Calculated properties

formula & space group & system & measured & theory & remark & result \\
\hline
trigonal CaO6TeTi & P312 & - & - & GGA-PBEsol & without LO-TO splitting & highest Γ-point phonon frequency 667 cm⁻¹ \\
C15 HfNi2 & - & - & volume = 13.72 Å³/atom (diffraction) & GGA-PBEsol & - & cell volume per atom 13.3 Å3/atom \\
trigonal S7Se3Sn3Ti2 & P3m1 & +0.75% axial strain in the [11-20] direction & - & rVV10 & - & cell volume per atom 23.2 Å3/atom \\
tetragonal Ag4Au & I4/m & - & - & HSE & - & calculated band gap 0.00 eV \\
BaAsH & P21/m & - & - & r²SCAN & - & lowest ω_opt(Γ) (< 0 if imaginary) 51.77 cm⁻¹ \\
monoclinic CN3Ta4 & P2/m & - & - & BLYP & - & formation energy per atom -1.06 eV atom⁻¹ \\
spinel Al2CdO4 & - & - & - & GGA-PBEsol & - & calculated band gap 2.75 eV \\
cubic Fe2GaV & Fm-3m & biaxially strained by -2.25% in the (001) plane & - & r²SCAN & - & ρ 8.734 g cm⁻³; avg. NN distance r_NN 2.431 Å; distance from gallium to the closest atom in its first coordination shell 2.431 Å; longest Ga bond length in the first coordination shell 2.431 Å; perpendicular strain ε_⊥ along the (001) normal 1.835 % \\
VZn3Cu2 & P4/mmm & - & - & HSE & - & calculated band gap 0.00 eV \\
orthorhombic As2BaCu4 & Cmmm & in the BaCu4P2 lattice & - & HSE & - & DOS within ~0.2 eV of E_F 0.295 states/eV per atom \\
TaRuRhGa & F-43m & - & - & r²SCAN & - & cell volume per atom 14.7 Å3/atom \\
orthorhombic B2CuIr2Sc & Cmmm & - & - & GGA-PBEsol & - & cell volume per atom 12.2 Å3/atom \\
rhombohedral Cl6Li2Re & R-3 & - & - & PBEsol+SOC & - & net magnetic moment μ 0.32 Bohr magnetons per atom \\
tetragonal GeHg2Te4 & I-4 & - & band gap = 0.4 eV (polycrystal, Goldsmid-Sharp estimate from the measured Seebeck maximum) & r²SCAN & - & calculated smallest direct gap 0.457 eV \\
orthorhombic CP4Sn2 & Aea2 & - & - & r²SCAN & - & calculated smallest direct gap 0.712 eV \\
hexagonal ordered LuCl1.5I1.5 & P-6 & - & - & r²SCAN & - & K_0 10 GPa \\